According to GGA-PBE, tantalum pentoxide [Pmm2, #25] has a cell volume per atom of 13 Å3/atom. In experiments on Ta2O5 (Pmmm), the volume is 12.73 Å³/atom (diffraction).